First-principles data

Ni12B3P (Pm) by DFT-PBEsol -> formation energy -0.34 eV/atom
LiBC (No. 194) by DFT-r2SCAN -> static k value 15.2 [lab value: static permittivity 15 (Lorentz-oscillator fit of infrared reflectivity)]